- Ta3N5 in Cmcm, Br on N's site, on the 8f site with 3 Ta neighbours at a mean 2.01 Å, with chemical potentials relative to the elements of -1.08 eV for Br and -1.02 eV for N: r²SCAN with HSE06 band edges + a hydrogenic model with r²SCAN's band mass (remark: not converged with the cell's size; not checked against measurements) formation energy in the +1 charge state with the Fermi level at the valence band maximum 1.21 eV, formation energy in the 0 charge state with the Fermi level at the valence band maximum 3.48 eV
- an extra Mo atom in amorphous In2O3, charge +6, Fermi level at mid-gap, mean over cells' lowest sites: HSE06 on r²SCAN geometries (remark: not checked against measurements; a learned potential made the glass) solution energy relative to a free Mo atom -13.35 eV
- Sn_B–H_ad complex in free-standing monolayer h-BN: rev-vdW-DF2 (remark: the conduction band edge is a weakly bound state; such values missed their lab check) trap depth Ec − Et (0/1-) 0.32 eV
- Cl substituting for Si at the coincidence interface of tetragonal MoSi2(110) with β-Si3N4(0001), one solute atom per 0.53 nm², matched at 3:1 surface cells, rotated by 29.9°, Si3N4 strained by 3.1% and 2.8%: DFT (PBEsol) (remark: not checked against measurements; an idealized interface, with no sites tried inside the Si3N4) segregation energy at the most stable site, relative to a substitutional site in bulk MoSi2 (negative = favorable segregation) -2.86 eV
- reaction Ru(tmm)(CO)3* → Ru(CH2C(CH)CH2)(CO)3* + H* on Ru(0001) precovered with 10.1 H per nm², 1.59 nm² cell, tmm: trimethylenemethane: rev-vdW-DF2 (remark: this method missed its lab check on clean surfaces' barriers; an adsorbed state may be short-lived; the search may have missed a lower arrangement of the layer) activation barrier relative to the adsorbed reactant 0.21 eV
- zinc-blende ZnS(110), with one H2S for each top Zn, a third of them split into SH and H, etch step *Zn + *SH + HBr(g) → *Zn-Br + H2S(g) (HBr turning SH into H2S), 1.22 nm² cell: RPBE//r²SCAN+rVV10 (remark: not checked against measurements; a barrierless path may exist; the product is barely a minimum; the reference surface relaxed to a lower form; the saddle covers only part of the step) activation energy of the reverse reaction, measured from the adsorbed products 0.03 eV
- SiO2-on-Si3N4 structure, N atom (bonded to 3 Si at 1.72 to 1.91 Å; 1.9 Å from the defect's centre; 5.0 Å into the amorphous Si3N4 from the interface) at a Si dangling bond (backed by three N) (charge -1; 6.9 Å into the amorphous Si3N4 from the interface) in a stack: r²SCAN ΔSCF on HSE06 geometries (remark: atoms' shifts narrowly missed their lab check; one small model of the interface) N 1s binding energy shift relative to the average inside the defect-free amorphous Si3N4 -1.18 eV
- InGaZnO4 (amorphous, low density, 5.53 g/cm³), O atom (bonded to 2 In and 1 Zn; 3.57 Å from the defect) at an O vacancy holding two H (charge +2; as one H on metal and a hydroxyl; the missing O was bonded to 1 In and 2 Ga; nearest metals Ga at 1.7 Å, In at 2.2 Å, Ga at 2.5 Å, Zn at 3.0 Å and Ga at 3.5 Å): HSE06 on r²SCAN geometries (remark: such values missed their lab check; a learned potential made the glass) ¹⁷O quadrupolar coupling constant C_Q 6.04 MHz
- one magnesium atom on an unsupported 1H-phase MoSe2 monolayer with one selenium vacancy on the upper side, where it lands from below: r²SCAN+rVV10 QTAIM charge of Mg 1.04 e, Hirshfeld spin moment of Mg 0.66 Bohr magnetons, net spin moment 0 Bohr magnetons, d_min(Mg–Se) 2.67 angstrom
- amorphous InGaZnO_x (In/Ga/Zn molar ratio 5/1/3), In atom (bonded to 5 O at 2.13 to 2.19 Å), defect-free, quenched sample 1: DFT (r2SCAN) (remark: such values missed their lab check, which had only other elements; a learned potential made the glass; the sign means little, as η is near 1) C_Q(¹¹⁵In) 156 MHz, asymmetry parameter of the nuclear quadrupole interaction 0.99
- single Ir adatom at a close-packed step on vicinal Ta(110): transition-state theory on PBEsol (remark: the same calculation in r2SCAN+rVV10 missed its lab check on barriers) hop frequency per pathway for crossing the descending step at 25 °C 4.4e-19 s⁻¹, hop frequency per pathway for crossing the descending step at 100 °C 5.9e-13 s⁻¹, hop frequency per pathway for crossing the descending step at 250 °C 5.6e-06 s⁻¹, hop frequency per pathway for crossing the descending step at 400 °C 0.042 s⁻¹
- the gas-phase dissociation TiF4 → TiF3 + F: CCSD(T)//ωB97X-D3(BJ) (remark: not checked against measurements) BDE(0 K) 5.76 eV
- near-interface interstitial H atom in the Al2O3-on-GaN(0001) stack, 0.6 Å into the amorphous Al2O3 from interface 1, the Ga face, (0001), of GaN against Al2O3, bonded to 1 O at charge +1, bonded to 1 Al at charge -1: TASK (remark: one site in one model; its depth differs with its charge; the same calculation in HSE06 missed its lab check) trap energy ET − EV for the +1/-1 transition, with respect to the GaN valence band 2.50 eV
- the reaction CH3C(O)NCH* + O* → CH3C(O)NC* + OH* on Rh(111): RPBE//rev-vdW-DF2 energy barrier measured from the isolated adsorbed reactants 1.52 eV
- AlCl3/F-covered AlN(0001), 3 F per 4 top Al, coverage 1.00 per nm², reacted: split into AlCl2 (on Al and F) and Cl (on Al), 1 Al-Cl bond opened: rev-vdW-DF2//r²SCAN+rVV10 (remark: not checked against measurements; the slab has an unscreened polarization field; counts from the monomer, though the vapour can be largely dimers; other products may be lower) adsorption energy with surface reaction, referenced to the gas-phase molecule (exothermic negative) -3.36 eV
- Sc2Pt in Pnma, axes b < a < c: DFT (r2SCAN) lattice constant a 6.603 angstrom, lattice parameter b 4.501 angstrom, cell length c 8.218 angstrom; vs observed: a = 6.592, b = 4.491, c = 8.206 Å (diffraction, on the paper's own axes)
- reaction Mo(C6H6)2* → Mo(cyclo[CCHCHCHCHCH])(C6H6)* + H* on Mo(110) precovered with 11.4 O per nm², 1.75 nm² cell: harmonic transition-state theory on RPBE//rev-vdW-DF2 (remark: the layer has a lower arrangement that the search missed; the barrier may be too high, as the path starts above the reactants' lowest state; the layer rearranges into a higher form than its reference, and a lower one may exist) log10 of the reactive sticking coefficient at 300 °C, neglecting site blocking by the layer -14.4
- cubic Ir in Fm-3m, no. 225, in shear on (111) along [11-2], other stresses relaxed: DFT (PBEsol) (remark: not checked against measurements; in r2SCAN an instability sets in before the peak) engineering shear strain at peak shear stress 15.3 %
- lone ruthenium (Ru) atom on free-standing pristine monolayer 1H-WSe2, lattice stretched 6% in both in-plane directions: rev-vdW-DF2 on r²SCAN+rVV10 geometries (remark: the same calculation in r2SCAN+rVV10 missed its lab check) E_sheet + E_free atom − E_sheet+atom at the most stable site 4.25 eV, ETS (through-sheet penetration, free atom = 0) -2.81 eV
- gas-phase dissociation IrCp(CO)(SMe2) → IrCp(SMe2) + CO: PBE0-D3(BJ)//ωB97X-D3(BJ) (remark: not checked against measurements; a ground state's spin is unsure) BDE(0 K) 3.12 eV
- reactant complex of the gas-phase abstraction Ru(cymene)(tmm) + H → Ru(cyclo[C(CH(CH3)2)CHCHC(CH2)CHCH])(tmm) + H2, doublet; cymene: p-cymene, tmm: trimethylenemethane: ωB97X-D3(BJ) entropy relative to the separated reactants at 298 K and 1 bar -60.2 J/(mol K), total Hirshfeld charge of the reactant 1 fragment -0.01 e, summed atomic spin populations Σρ_spin of the reactant 1 fragment 0.02
- (0001)-oriented wurtzite Zn0.67Mg0.33O between shorted (111)-oriented platinum electrodes, 8 cation planes thick, ordered alloy with zigzag chains of the rarer cation, fcc Pt strained to fit the film, abrupt single-domain model: spin-polarized r²SCAN+rVV10 on geometries relaxed without spin (remark: the same calculation in r2SCAN+rVV10 missed its lab check; includes any change in the interface's bonding) ferroelectric modulation of the electron barrier height (polarisation away from minus towards the electrode) -0.58 eV
- TiI adsorbed on Si-terminated C49-TiSi2(021) (axes a < c < b): rev-vdW-DF2 (remark: this method missed its lab check) E_f [reference phases: Ti(s), HI(g), H2(g)] -2.65 eV
- hexagonal GeO2, oxygen divacancy, charge +1, spin 1/2, about C1 symmetry, nucleus: Ge with 4 O at 1.70 to 1.92 Å, part of the defect, 4.74 Å from the atom with the most spin: hybrid DFT (HSE06) (remark: this charge is never the stable one; the isotropic part lacks core polarization) smallest-magnitude principal value of the ⁷³Ge hyperfine tensor -0.02 MHz, ⁷³Ge A-tensor principal component (second largest in magnitude) 0.05 MHz, largest-magnitude principal value of the ⁷³Ge hyperfine tensor 0.05 MHz